DFT results

crystal, space group, case, functional, remark, result, measured
FePbF6, "Fm-3m, No. 225", -, r²SCAN, -, formation energy per atom -2.38 eV/atom, -
WRu4Al3, I4/mmm, -1.5% uniaxial strain along [100], r²SCAN, -, DOS within ~0.2 eV of EF 0.291 states/eV per atom; tension-positive uniaxial stress -5.385 GPa, -
MgCdGe2P3As, P1, +3% uniaxial strain along [010], PET-OMAD-S (machine-learned potential), -, elastic strain energy 3.841 meV/atom; tension-positive uniaxial stress 1.827 GPa, -
MgCrF6, "R-3, No. 148", -, HSE, without LO-TO splitting, highest Γ-point phonon frequency 678 cm^-1, -
AuS2Br, "C2221, No. 20", -, HSE06+D3, without LO-TO splitting, highest Γ-point phonon frequency 659 cm^-1, -
MgPd3Ag2, "P-3m1, No. 164", -, GAM, -, formation energy per atom -0.30 eV/atom, -
NbNi3, "Pm-3m, No. 221", -, MACE-MPA-0 (machine-learned potential), -, frequency of the lowest Γ-point optical mode (negative values denote imaginary frequencies) 127.7 cm^-1, -
Pd8SiGe3, I4mm, -, HISS, -, volume 15.0 A^3/atom, -
PTeS2, "P1, No. 1", -, rVV10, without LO-TO splitting, highest Γ-point phonon frequency 439 cm^-1, -
Li2SnO3, "Cmmm, No. 65", -, GGA-PBEsol, -, CBM effective mass 0.34 m_e, -
Cu2ZnSnS4, "I-4, No. 82", -1.2% biaxial strain in the (001) plane, PBEsol+D3(BJ), -, volume 18.8 A^3/atom, "unstrained Cu2ZnSnS4 (I-4): volume 20.02 Å³/atom (293 K, diffraction)"
ZnCd5S4Se2, Cm, -, GGA-PBEsol, doubtful, static dielectric constant ε0 10.1, -